DFT results

PtZnO2 (platinum zinc oxide) (space group No. 129), ε_biax = -2.25% in the (001) plane, all other strains zero
functional: rev-vdW-DF2
remark: doubtful
hole effective mass m_h* harmonically averaged over directions: 0.363 m_0

intermetallic Mn3Co2Ni7 (space group No. 10)
functional: MEAM (force field)
Hill-averaged shear modulus G_H: 73.63 GPa
isotropic Young's modulus in the Voigt–Reuss–Hill (VRH) scheme: 194.4 GPa
VRH Poisson's ratio: 0.320
aggregate compressional wave velocity V_P: 5.718 km s⁻¹
transverse acoustic velocity v_T in polycrystalline form: 2.941 km s⁻¹
θ_D^el: 437.3 K

TiSnS4 (titanium tin sulfide) (space group No. 82), uniaxial [001] strain of +3%
functional: r²SCAN
computed bandgap energy: 1.25 eV

Ba2ZrPbO6 (space group P4/mmm)
functional: WC
volume per atom: 15.3 A^3/atom

wurtzite InSb (space group P63mc), at 3 GPa
functional: PBEsol0
computed smallest valence-to-conduction band gap at the same k-point: 0.878 eV
experiment: InSb (F-43m) at ambient pressure: band gap = 0.16 eV

gallium sesquitelluride (space group No. 166)
functional: PBE+D3(BJ)
crystallographic density D_x: 6.717 g/cm^3
average distance from each atom to its closest neighbor: 2.791 Å
unit-cell edge length a: 4.069 Å
c lattice constant: 27.02 Å
mean distance d_avg of the 6 nearest atoms from the Ga site: 2.853 Å
experiment: Ga2Te3 (α, F-43m): density = 5.57 g/cm³ (300 K)

NaScZr2O6 (sodium scandium zirconium oxide) (space group No. 225)
functional: MACE-MPA-0 (machine-learned potential)
remark: without LO-TO splitting
highest Γ-point phonon frequency: 872 cm^-1

MgCdSn2O4 (magnesium cadmium tin oxide) (space group No. 156)
functional: SevenNet-0 (machine-learned potential)
heat of formation: -1.34 eV/atom

intermetallic NiFe (space group No. 12), +0.75% biaxial strain parallel to (001)
functional: GGA-PBEsol
net spin moment: 1.59 μB per atom
experiment: unstrained Fe0.5Ni0.5 (alloy, Fm-3m): saturation moment per atom = 1.65 μB (magnetisation)

C8 Ge1 Si7 (space group No. 156), uniaxial [0001] strain of -2.25%
functional: GGA-PBEsol
electron band mass: 0.34 m_0

Br1 I1 Na2 (space group No. 123)
functional: r²SCAN
crystallographic density D_x: 3.459 g/cm^3
average distance from each atom to its closest neighbor: 3.113 Å
unit-cell edge length a: 4.415 Å
c lattice constant: 6.225 Å
mean distance d_avg of the 6 nearest atoms from the Na site: 3.119 Å

BiSbSeTe2, sheet
functional: rSCAN
electron band mass: 0.11 m_0

intermetallic LiCoAl2 (space group No. 225)
functional: GGA-PBE
remark: without LO-TO splitting
highest Γ-point phonon frequency: 480 cm^-1

intermetallic RuNi (space group No. 156)
functional: MACE-MPA-0 (machine-learned potential)
heat of formation: 0.13 eV/atom

Ge2 S1 Se3 Sn2 (space group No. 6), -1.5% biaxial strain parallel to (001)
functional: r2SCAN+rVV10
volume per atom: 24.3 A^3/atom

Al2 Bi1 P1 (space group No. 166), +2.4% biaxial strain parallel to (0001)
functional: GGA-PBEsol
volume per atom: 20.9 A^3/atom

Cs2LiSbI6 (space group Fm-3m), at 1.5 GPa
functional: r²SCAN
remark: without LO-TO splitting
highest Γ-point phonon frequency: 217 cm^-1

In3 S1 Se1 Te1 (space group No. 8), at a pressure of 4.5 GPa
functional: r2SCAN+D3(BJ)
longest In bond length in the first coordination shell: 2.774 Å
change in cell volume: -12.54 %

barium lead oxide (space group No. 74), uniaxial [100] strain of +1%
functional: GLLB-SC
remark: doubtful
hole effective mass m_h* harmonically averaged over directions: 0.715 m_0

SnGe (space group P3m1), -2% biaxial strain in the (0001) plane
functional: GGA-PBEsol
volume per atom: 27.8 A^3/atom

Ge1 Sb2 Se1 Te3, 2D sheet
functional: optB88-vdW
remark: doubtful
E_vac − E_VBM: 4.85 eV

HfTi6C7 (hafnium titanium carbide) (space group No. 166), -1.5% biaxial strain parallel to (0001)
functional: GGA-PBE
strain along the (0001) plane normal: 0.846 %

Ag1 B2 H8 Li1 (space group No. 156)
functional: WC
remark: doubtful: it includes the strain energy of another functional's geometry
heat of formation: -0.10 eV/atom

intermetallic TiV (space group No. 65), keeping the TiNb lattice
functional: GGA-PBE
Fermi-level density of states: 2.298 states/eV per atom
average v_F: 2.524 10⁵ m/s
spin polarization near the Fermi level: -8.79 %
maximum atom-resolved spin moment: 0.562 Bohr magnetons

Hf2TiC3 (space group P2/m), -3.6% biaxial strain in the (001) plane
functional: GGA-PBEsol
average DOS within approximately ±0.4 eV of the Fermi level: 0.147 states/eV per atom
average in-plane stress (tensile positive): -22.11 GPa

scandium(III) nitride (space group No. 225)
functional: GGA-PBEsol
heat of formation: -2.11 eV/atom
experiment: formation enthalpy = -284.5 kJ/mol, or -1.474 eV/atom (single crystal, 298 K)

Bi2MnAlO6 (bismuth manganese aluminum oxide) (space group No. 38)
functional: r²SCAN
remark: doubtful
average DOS within approximately ±0.2 eV of the Fermi level: 0.079 states/eV per atom
spin polarization near the Fermi level: 99.85 %

MoCoSi (molybdenum cobalt silicide) (space group No. 216), keeping the HfCoSi lattice
functional: GGA-PBEsol
computed bandgap energy: 0.00 eV

tantalum iridium tetratelluride (space group No. 31), -1% biaxial strain parallel to (001)
functional: r2SCAN+D3(BJ)
unit-cell edge length a: 3.745 Å
b: 12.42 Å
c lattice constant: 13.57 Å
crystallographic density D_x: 9.293 g/cm^3
average distance from each atom to its closest neighbor: 2.689 Å
minimum distance from Te to its nearest neighbors: 2.647 Å
experiment: TaIrTe4 (Pmn21): a = 3.77, b = 12.421, c = 13.184 Å (single crystal, 113 K, single-crystal X-ray diffraction, on the paper's own axes)

Zr2MoRu3Si3 (zirconium molybdenum ruthenium silicide) (space group No. 38)
functional: GGA-PBEsol
volume per atom: 15.0 A^3/atom

Cd3 S2 Se2 Zn1 (space group No. 35)
functional: LDA (VWN)
computed smallest valence-to-conduction band gap at the same k-point: 0.680 eV

intermetallic Fe4CoPt2Ni (space group No. 8), -1.5% biaxial strain parallel to (001)
functional: GGA-PBEsol
average DOS within approximately ±0.2 eV of the Fermi level: 0.851 states/eV per atom
spin polarization near the Fermi level: -34.36 %
maximum atom-resolved spin moment: 2.744 Bohr magnetons
elastic strain energy: 4.744 meV atom⁻¹
average in-plane stress (tensile positive): -4.410 GPa